Task: estimate the r2SCAN+rVV10 result for P3Sb2Tl [P-6m2].
Answer: density of states N(E) averaged over approximately EF ± 0.2 eV 0.536 states/eV per atom

Q: What does GGA-PBE give for MoSiY [P4/nmm] (fixed YMnSi cell)?
A: The density of states N(E) averaged over approximately EF ± 0.2 eV is 0.889 states/eV per atom.

Q: What does PW91 give for Zr4Al3 [P6/mmm] (+2.4% biaxial strain in the (0001) plane)?
A: The density of states N(E) averaged over approximately EF ± 0.2 eV is 0.506 states/eV per atom.

Q: What does revTPSS give for Al5CuMoW [P4/mmm] (remark: doubtful)?
A: The density of states N(E) averaged over approximately EF ± 0.2 eV is 0.123 states/eV per atom.

Task: estimate the GGA-PBEsol result for As [Pm-3m].
Answer: density of states N(E) averaged over approximately EF ± 0.2 eV 0.400 states/eV per atom and Fermi-surface average of vF 16.65 10⁵ m/s

Task: estimate the GGA-PBE result for AlNb6Sb [Pm-3].
Answer: density of states N(E) averaged over approximately EF ± 0.2 eV 1.389 states/eV per atom

Q: What does GGA-PBE give for Ag2AuSn [Fm-3m]?
A: The density of states N(E) averaged over approximately EF ± 0.2 eV is 0.295 states/eV per atom and the Fermi-surface average of vF is 10.78 10⁵ m/s.

Q: What does GGA-PBEsol give for rock-salt CTi [Fm-3m] (-0.75% equibiaxial strain in (001))?
A: The density of states N(E) averaged over approximately EF ± 0.2 eV is 0.149 states/eV per atom, the strain energy Es is 2.202 meV per atom and the average in-plane stress (tensile positive) is -4.785 GPa.

Q: What does GGA-PBE give for O4TiW [Cmmm] (uniaxial strain ∥ [100]: +1.2%)?
A: The density of states N(E) averaged over approximately EF ± 0.2 eV is 0.634 states/eV per atom, the strain energy Es is 2.220 meV per atom and the uniaxial stress (+ tensile, − compressive) is 5.622 GPa.

Q: What does LAK give for Nb2Ta3 [I4/mmm] (fixed Nb2W3 cell)?
A: The density of states N(E) averaged over approximately EF ± 0.2 eV is 1.175 states/eV per atom.

Task: estimate the GGA-PBE result for MoRuN2 [P3m1] (at 15 GPa).
Answer: density of states N(E) averaged over approximately EF ± 0.2 eV 0.652 states/eV per atom

Q: What does GGA-PBE give for Cr [Im-3m] (remark: doubtful)?
A: The density of states N(E) averaged over approximately EF ± 0.2 eV is 0.700 states/eV per atom, the Fermi-surface average of vF is 5.234 10⁵ m/s, the VRH shear modulus G is 127.7 GPa, the isotropic Young's modulus in the Voigt–Reuss–Hill (VRH) scheme is 329.2 GPa, the C11 is 496.3 GPa and the C12 is 141.0 GPa.
When Cr (Im-3m) is measured, the shear modulus is 115 GPa (handbook value), the Young's modulus is 280 GPa (293 K), the C11 is 346 GPa (single crystal) and the C12 is 67.8 GPa (bcc, single crystal, 298 K, adiabatic).

Q: What does GGA-PBE give for CoNiRuSi6 [P3m1] (-2.25% strain along [0001], no Poisson relaxation)?
A: The density of states N(E) averaged over approximately EF ± 0.2 eV is 0.357 states/eV per atom and the uniaxial stress (+ tensile, − compressive) is -6.312 GPa.

Q: What does r2SCAN+rVV10 give for S2Te2VW [P-6m2]?
A: The density of states N(E) averaged over approximately EF ± 0.2 eV is 0.212 states/eV per atom, the spin polarisation of the electronic states near the Fermi level is -73.08 % and the maximum spin magnetic moment on a single atom is 1.010 Bohr magnetons.

Task: estimate the optB88-vdW result for AsBrTa [R3m] (at a pressure of 1 GPa).
Answer: density of states N(E) averaged over approximately EF ± 0.2 eV 0.555 states/eV per atom

Q: What does GGA-PBEsol give for Fe2O6SrZr [P4/mmm]?
A: The density of states N(E) averaged over approximately EF ± 0.2 eV is 0.520 states/eV per atom, the spin polarisation of the electronic states near the Fermi level is -55.57 % and the maximum spin magnetic moment on a single atom is 1.916 Bohr magnetons.

Q: What does GGA-PBEsol give for AsNb3P3Ta [Pmm2] (remark: doubtful)?
A: The density of states N(E) averaged over approximately EF ± 0.2 eV is 0.116 states/eV per atom.

Q: What does revPBE give for In [I4/mmm]?
A: The density of states N(E) averaged over approximately EF ± 0.2 eV is 0.475 states/eV per atom and the Fermi-surface average of vF is 14.16 10⁵ m/s.

Task: estimate the GGA-PBEsol result for Se6SnSrTi2 [P4/mmm] (at a pressure of 6 GPa) (remark: doubtful).
Answer: density of states N(E) averaged over approximately EF ± 0.2 eV 0.351 states/eV per atom

Task: estimate the PBE+D3(BJ) result for B3N4Sc [Imm2] (fixed AlB3N4 cell).
Answer: density of states N(E) averaged over approximately EF ± 0.2 eV 0.132 states/eV per atom

Task: estimate the LAK result for CrTiHfN3 [P3m1] (+2% biaxial strain in the (0001) plane) (remark: doubtful).
Answer: density of states N(E) averaged over approximately EF ± 0.2 eV 0.347 states/eV per atom, spin polarisation of the electronic states near the Fermi level -13.62 % and maximum spin magnetic moment on a single atom 2.397 Bohr magnetons

Task: estimate the rVV10 result for TaVCN [Pmm2].
Answer: density of states N(E) averaged over approximately EF ± 0.2 eV 0.675 states/eV per atom, spin polarisation of the electronic states near the Fermi level -4.13 % and maximum spin magnetic moment on a single atom 0.069 Bohr magnetons

Task: estimate the GGA-PBE result for C4Ti2VZr [Pmmm] (-1.2% equibiaxial strain in (001)).
Answer: density of states N(E) averaged over approximately EF ± 0.2 eV 0.315 states/eV per atom, strain energy Es 5.169 meV per atom and average in-plane stress (tensile positive) -6.668 GPa

Task: estimate the LDA result for a free-standing 2D crystal of SSnTe.
Answer: density of states N(E) averaged over approximately EF ± 0.2 eV 0.669 states/eV per atom